DFT results

At the r2SCAN level, Mn3Fe2Co2 in Fmmm shows a magnetic moment of 2.88 μB per atom.
According to HSE06, monoclinic Al2Mg3O8Si in Cm, no. 8 (+1% biaxial (010) strain at constant perpendicular cell length) has a calculated smallest direct gap of 5.325 eV.
At the r2SCAN level, MgAg2SnS4 in I-42m shows a volume of 23.8 Å³ per atom.
According to r2SCAN+rVV10, rhombohedral MoN2Nb in R-3m, no. 166 has a density of states within about 0.2 eV of the Fermi level of 0.673 states/eV per atom and a mean Fermi velocity of 5.237 10⁵ m/s.
According to PBEsol, HgWO4 in I41/a has a lowest optical phonon at the zone centre (negative if imaginary) of 59.16 cm⁻¹.
According to DD-PBE0, KLa2NbO6 in R3 has a calculated smallest direct gap of 5.988 eV and a median energy of the optical transitions of 10.42 eV.
According to HISS, orthorhombic MnNiY in Pmma, no. 51 has a calculated band gap of 0.00 eV.
According to PET-OMat-S+D3(BJ) (machine-learned potential), C12H6Se6 in C2/c (remark: doubtful: it relaxed to a cell whose proportions differ from the given one's by over 8%) has a volume of 14.7 Å³ per atom. Experimentally, C12H6Se6 (C2/c) has a volume of 16.01 Å³/atom (295 K, diffraction).
At the PBEsol level, orthorhombic Fe4GaIr2Ru2Ti4Zn3 in Fmm2, no. 42 shows a volume of 13.0 Å³ per atom.
At the r2SCAN level, monoclinic Co4Ga2LaY2 in C2/m, no. 12 (under uniaxial strain of +2.25% in the [001] direction) shows a density of states within about 0.2 eV of the Fermi level of 0.649 states/eV per atom, a spin polarisation near the Fermi level of -19.01 % and a largest spin moment on one atom of 1.537 μB.
According to PET-OMAD-S (machine-learned potential), orthorhombic CHfN2V3 in Imm2, no. 44 has a volume of 10.5 Å³ per atom.
At the PBEsol level, CoNi5Si3 in I-4m2 (remark: without LO-TO splitting) shows a highest zone-center phonon of 421 cm⁻¹.